DFT results

* CdMgSe2 in P3m1: DFT-LDA volume per atom 26.1 Å^3/atom
* NiCu7 in Cmmm: GGA-PBE volume per atom 11.9 Å^3/atom
* rubidium hexafluoronickelate(IV) in Fm-3m, +1% biaxial strain in the (001) plane: GGA-PBEsol volume per atom 16.6 Å^3/atom [experiment: unstrained Rb2NiF6 (Fm-3m): volume = 16.83 Å³/atom (diffraction)]
* HfSTe in P6_3mc: DFT-LDA volume per atom 23.9 Å^3/atom
* ZnGaAlO4 in Imma, +1% biaxial strain in the (001) plane: GGA-PBEsol volume per atom 10.0 Å^3/atom
* VMoN2 in P-6m2: GGA-PBE volume per atom 9.4 Å^3/atom
* Ta2V2CN3 in P3m1: GGA-PBE volume per atom 9.8 Å^3/atom
* RhNi2Cu2 in I4/mmm: PET-OMat-S (machine-learned potential) volume per atom 11.9 Å^3/atom
* Zn3Cd in I4/mmm: r²SCAN volume per atom 16.3 Å^3/atom
* InGa2AlSb4 in Pmm2, at 2 GPa: r²SCAN volume per atom 29.4 Å^3/atom
* Ag2Bi2S3Te3 in Cm: GGA-PBEsol volume per atom 28.0 Å^3/atom
* Ti2SiGeN4O2 in P1, +1% biaxial strain in the (001) plane: GGA-PBEsol volume per atom 15.0 Å^3/atom
* Y3NiAlS7 in P63, -1% biaxial strain in the (0001) plane: GGA-PBE (remark: not the ground state) volume per atom 20.0 Å^3/atom
* Pb3SnZr2O9 in Cmmm: MACE-MPA-0 (machine-learned potential) volume per atom 14.6 Å^3/atom
* Li2HgGeO4 in C222_1: GGA-PBEsol volume per atom 12.6 Å^3/atom
* Si3C2 in Cm, -0.8% uniaxial strain along [010]: GFN1-xTB (tight binding) volume per atom 13.1 Å^3/atom
* Ruddlesden–Popper KLaTiO4, at 2.5 GPa: GGA-PBEsol volume per atom 13.7 Å^3/atom [experiment: KLaTiO4 (P4/nmm) at ambient pressure: volume = 14.20 Å³/atom (298 K, diffraction)]
* Cd2Hg2SeTe3 in Pm: SevenNet-0 (machine-learned potential) volume per atom 35.2 Å^3/atom
* Zn3SSeTe in P3m1, +3% biaxial strain in the (11-20) plane: GGA-PBE volume per atom 25.2 Å^3/atom
* ZrHfO4 in P-4m2, -1% biaxial strain in the (001) plane: GGA-PBEsol volume per atom 10.8 Å^3/atom
* PbSi5C6 in P3m1: GGA-PBE volume per atom 11.7 Å^3/atom
* SbAuS3 in C2/c: PET-MAD-S 1.6+D3(BJ) (machine-learned potential) volume per atom 22.5 Å^3/atom
* Mo3Ru6Co in P3m1, -2.25% biaxial strain in the (0001) plane: PET-OMat-S (machine-learned potential) volume per atom 13.7 Å^3/atom
* NaGeNO in Pca21: GGA-PBEsol volume per atom 13.2 Å^3/atom